DFT results

r2SCAN meta-GGA run on Cu3O (I-4m2, no. 119) finished: calculated band gap = 0.00 eV
DD-RSH-CAM with spin-orbit coupling run on Ca3CdZnAs2Se2 (R3m) finished: calculated band gap = 1.79 eV
HSE06 hybrid DFT run on SiN (Pnnm) finished: calculated least direct gap = 3.33 eV
r2SCAN meta-GGA run on Al2WO6 (P4_2/mnm, no. 136) finished: hole self-trapping energy = 0.25 eV, depth of the self-trapped hole's level = 1.53 eV
r2SCAN meta-GGA run on MgAl2HfN4 (R-3m, no. 166) finished: volume = 11.1 Å³ per atom
r²SCAN+rVV10 run on Sn4Se9 (P-3m1) (remark: the magnetic order is undecided) finished: largest atomic moment = 0.35 μB, magnetisation = 0.00 T, size of the spin polarisation at Fermi level = 0.00 %, lead of parallel spins over the best other order = -3 meV per magnetic atom
r2SCAN meta-GGA run on rock-salt CrN (Fm-3m) finished: density = 6.17 g/cm³, energy above competing phases = -315 meV/atom, cohesive energy = 5.00 eV/atom; vs experiment: density 6.1 g/cm³ (B1, X-ray density), cohesive energy 5.14 eV per atom (NaCl type)
r²SCAN+rVV10 run on Li2MgSiTe4 (I-42m, no. 121), (112) surface plane finished: surface energy = 0.51 J/m²
r2SCAN meta-GGA run on BaLaZr3Os2SnS (I4/mmm, no. 139) finished: volume = 25.2 Å³ per atom
r2SCAN meta-GGA run on Sc4Hf3ZrFe16 (P-43m, no. 215) finished: magnetic moment = 1.17 μB per atom
r²SCAN+U run on CuBe5O6 (P4_2/mmc, no. 131) finished: formation energy = -2.66 eV per atom
r²SCAN+rVV10 run on Co3PdTe4 (P-42m) finished: calculated band gap = 0.00 eV
a learned potential, on a structure that the potential relaxed and DFT didn't run on Mn2InN (P63/mmc) finished: volume by a learned potential, on a structure that it relaxed and DFT didn't = 14.23 Å³ per atom, formation energy by a learned potential, on a structure that it relaxed and DFT didn't = -0.193 eV per atom, energy above rivals by a learned potential, on a structure that it relaxed and DFT didn't = 41 meV per atom
r2SCAN meta-GGA run on Ca26ZrC27Se9 (P-6m2), (10-10) surface (remark: may be polar) finished: surface energy = 0.82 J/m²
r2SCAN meta-GGA run on ZrNb2Bi (P4/nmm, no. 129) finished: magnetic moment = 0.00 μB per atom
the study of adsorption in HSE06 (starting from r²SCAN's structures) run on MnHfO3 (R-3, no. 148), (0001) surface plane, slab: large finished: adsorption energy of CO by HSE06 = -0.31 eV
r²SCAN+rVV10 run on LuAcS3 (Pnma, no. 62) finished: volume = 25.1 Å³ per atom
r²SCAN+rVV10 run on BiAl3Te6 (P-31m, no. 162) finished: volume = 33.2 Å³ per atom
HSE06 hybrid DFT run on YAgO2 (R-3m) finished: calculated band gap = 3.82 eV
r2SCAN meta-GGA run on Dy5Ga3O12 (Ia-3d, no. 230) finished: mean surface energy of the equilibrium shape = 1.47 J/m², flatness of the equilibrium shape = 1, elongation of the equilibrium shape = 1, formation energy of a 5 nm particle = -3.086 eV per atom
r²SCAN+rVV10 run on SrCaO2 (R-3m) finished: magnetic moment = 0.00 μB per atom
r2SCAN meta-GGA run on stibiotantalite (TaSbO4) finished: volume = 13.6 Å³ per atom; vs experiment: TaSbO4 (Pnna): volume 13.37 Å³/atom (diffraction)
r2SCAN meta-GGA run on FeIr2Ga2Al (P4/nmm, no. 129) finished: formation energy = -0.48 eV per atom
GGA-PBEsol run on A15 V3Sb (Pm-3n), (111) surface finished: work function = 4.06 eV
r²SCAN+rVV10 run on HfMo6S14I4Br2Cl6 (C2/m, no. 12) finished: bulk modulus = 23 GPa
r2SCAN meta-GGA run on layered lithium niobite finished: formation energy = -2.61 eV per atom
the study of adsorption in HSE06+D4 (starting from r²SCAN's structures) run on PdTi2O6 (P42/mnm), (110) surface finished: adsorption energy of H by HSE06+D4 = -3.28 eV
r²SCAN+rVV10 run on Ag3F2 (P6_3/mmc, no. 194) finished: density = 8.48 g/cm³, energy above competing phases = 4 meV/atom, cohesive energy = 3.24 eV/atom, states at Fermi level = 0.09 per eV per atom
r2SCAN meta-GGA run on Mg3Ga4Al2Te12 (P1, no. 1) finished: density = 4.40 g/cm³, energy above competing phases = 13 meV/atom, cohesive energy = 3.05 eV/atom
GGA-PBEsol run on NaCaTa2N4 (R-3m, no. 166) finished: volume = 11.8 Å³ per atom
r2SCAN meta-GGA run on Pr3Nd2Pt2Bi (Fmm2) finished: formation energy = -0.95 eV per atom
r2SCAN meta-GGA run on PtZn3 (Cm, no. 8), (110) surface plane finished: surface energy = 1.35 J/m²